We ran r²SCAN on Al$_3$GaP$_2$Bi$_2$ in #5 and found that its average volume per atom is 25.5 Å^3/atom.

When calcium peroxide in #71 (ε$_{biax}$ = -2.25% in the (100) plane) is calculated with DFT-LDA, the strain energy per atom is 7.198 meV/atom and the half-trace of the in-plane stress tensor (compression negative) is -4.454 GPa.

We ran MACE-MPA-0 (machine-learned potential) on SrGe$_4$O$_9$ in #5 (remark: without LO-TO splitting) and found that its top zone-centre optical mode is 816 1/cm.

When Sr$_4$As$_2$HBr in #166 is calculated with PET-OMAD-S+D3(BJ) (machine-learned potential), the C$_{44}$ is 28.58 GPa, the Poisson's ratio ν$_H$ in the Hill approximation is 0.231, the polycrystalline longitudinal elastic wave velocity v$_l$ is 3.617 km s⁻¹, the aggregate shear-wave velocity V$_S$ is 2.138 km s⁻¹ and the Debye temperature from elastic wave velocities is 234.3 K.

When Y$_4$Si$_2$N in #139 is calculated with PET-OMAD-S (machine-learned potential) (remark: without LO-TO splitting), the top zone-centre optical mode is 501 1/cm.

When Sc$_4$SnN$_2$S in #187 is calculated with PET-MAD-S 1.6 (machine-learned potential), the C$_{44}$ is 95.73 GPa, the Poisson's ratio ν$_H$ in the Hill approximation is 0.186, the polycrystalline longitudinal elastic wave velocity v$_l$ is 7.123 km s⁻¹, the aggregate shear-wave velocity V$_S$ is 4.424 km s⁻¹ and the Debye temperature from elastic wave velocities is 582.7 K.

When germanium in #63 is calculated with DFT-LDA, the average volume per atom is 21.8 Å^3/atom. Measurements on Ge (Fd-3m) find a volume of 22.63 Å³/atom (diffraction).

When V$_3$Ag in #65 is calculated with r²SCAN, the electron-phonon coupling constant λ is 1.125 and the electronic mean free path at T = 300 K is 2.523 nm.

We ran HSEsol on BaMgCdSb$_2$ in #22 and found that its computed band-gap energy is 0.30 eV.

We ran HSE on ScRhSi in P-62m and found that its DOS near E$_F$ (about ±0.2 eV) is 0.245 states/eV per atom.

When MgCO3 in P321 (-2% uniaxial strain along [0001]) is calculated with evGW0@r²SCAN, the computed E$_g$ (direct) is 9.064 eV.

We ran HSE on Li$_2$CdI$_4$ in #65 and found that its computed E$_g$ (direct) is 3.223 eV.

We ran HSE on PtAu$_5$ in #65 (ε$_{biax}$ = -2.4% in the (100) plane) and found that its computed band-gap energy is 0.00 eV.

We ran HSE on Mg7S3SeTe3 in R3m and found that its average volume per atom is 27.6 Å^3/atom.

We ran PET-OMat-S (machine-learned potential) on K$_5$PS in #123 and found that its B$_0$ is 16 GPa.

We ran WC on Zn$_5$S$_2$Te$_3$ in #119 and found that its average volume per atom is 24.0 Å^3/atom.

When La2In2O2Se3S in Pmc21 is calculated with r²SCAN, the formation enthalpy is -1.95 eV per atom.

When K$_3$ZnF$_6$ in #2 is calculated with r²SCAN+D3(BJ), the average volume per atom is 16.0 Å^3/atom.

We ran GGA-PBEsol on RhNiSi$_4$ in #166 and found that its DOS near E$_F$ (about ±0.2 eV) is 0.190 states/eV per atom, its G$_{VRH}$ is 47.05 GPa, its Young's modulus (Voigt–Reuss–Hill average) is 129.2 GPa, its C$_{11}$ is 236.5 GPa, its C$_{12}$ is 136.7 GPa and its C$_{13}$ is 128.6 GPa.

We ran HSE on W3Ag in Pm-3m (remark: doubtful: it includes the strain energy of another functional's geometry) and found that its formation enthalpy is 0.66 eV per atom.

We ran DFT-LDA on KZnP in P63/mmc (on the lattice of RbZnP) (remark: without LO-TO splitting) and found that its top zone-centre optical mode is 330 1/cm.

When zinc-blende BeSe in F-43m (+1% biaxial strain in the (001) plane) is calculated with DFT-LDA, the ε(0) is 7.7.

We ran r²SCAN on SrTeF$_6$ in #225 and found that its CBM effective mass is 1.16 m0.

We ran GGA-PBEsol on HfAgCuIn in #216 (remark: doubtful: two programs disagree under PBEsol) and found that its electron-phonon coupling constant λ is 0.334.

We ran r²SCAN on Cu3Au-type VIr$_3$ (under uniaxial strain of +3% in the [001] direction) and found that its DOS near E$_F$ (about ±0.2 eV) is 0.510 states/eV per atom, its average Fermi velocity is 5.052 10⁵ m/s and its uniaxial normal stress (compression negative) is 12.54 GPa.

When Y$_3$GaO$_6$ in #36 (under 12 GPa pressure) is calculated with r²SCAN, the average volume per atom is 12.4 Å^3/atom.

We ran GGA-PBEsol on GeSiO$_4$ in #17 and found that its computed E$_g$ (direct) is 4.496 eV.

We ran HSEsol on Hf3Sn in Pm-3n and found that its average volume per atom is 21.2 Å^3/atom.

We ran SCAN on TaZnGaGe in #119 (remark: doubtful: it includes the strain energy of another functional's geometry) and found that its formation enthalpy is -0.09 eV per atom.

We ran SOGGA on TiFeIrIn in #216 and found that its lowest q = 0 optical phonon frequency ν$_{opt}$ (minus sign if imaginary) is 197.1 1/cm.

We ran SCAN on MgHf$_3$P$_4$ in #221 and found that its average volume per atom is 17.8 Å^3/atom.

When Ti$_2$RhNi in #123 is calculated with r²SCAN, the formation enthalpy is -0.57 eV per atom.